Computed values

| crystal | space group | system | functional | remark | result | measured |
|---|---|---|---|---|---|---|
| Rh2CuPb | Fm-3m | - | r²SCAN | without LO-TO splitting | highest Γ-point phonon frequency 183 cm-1 | - |
| ZnTiO3 | Cmc21 | - | GGA-PBEsol | - | bulk modulus 160 GPa | - |
| AuCu2AsTe4 | I-42m | - | r²SCAN | - | lowest zone-center optical phonon frequency (negative if imaginary) 35.54 cm-1 | - |
| CaMgSe2 | P-4m2 | - | PET-OMAD-S (machine-learned potential) | - | mean κ_lat (T = 300 K) 3.161 W/(m·K); κ_ph(300 K) perpendicular to the c axis 3.782 W/(m·K); lattice thermal conductivity in the c direction at 300 K 1.919 W/(m·K); directionally averaged lattice thermal conductivity at 300 K without isotope scattering 3.216 W/(m·K) | - |
| Sn4SeS5 | Pm | - | r2SCAN+rVV10 | - | formation energy per atom -0.50 eV atom⁻¹ | - |
| Ca3PbGa4O10 | P1 | - | r²SCAN | - | formation energy per atom -2.37 eV atom⁻¹ | - |
| eta-AuSn4 | Ccce | under uniaxial strain of +0.8% in the [100] direction | r²SCAN | - | longest Sn bond length in the first coordination shell 3.070 Å; mean strain normal to the load axis -0.273 % | - |
| MgSnPbAs2 | Cm | - | OFR2 | - | DOS near E_F (about ±0.4 eV) 0.248 states/eV per atom | - |
| MgHgTeSe | Cm | - | TASK | doubtful | hole effective mass (harmonic mean over directions) 0.373 m_0 | - |
| ZnSe | R3m | biaxially strained by -1% in the (0001) plane | Stillinger-Weber (force field) | - | cell volume per atom 22.5 Å³ per atom | unstrained ZnSe (F-43m): volume 22.55 Å³/atom (diffraction) |
| Li5Pd | P-62m | - | GGA-PBEsol | - | formation energy per atom -0.16 eV atom⁻¹ | - |
| YScO3 | P63/mmc | - | GGA-PBEsol | without LO-TO splitting | highest Γ-point phonon frequency 683 cm-1 | - |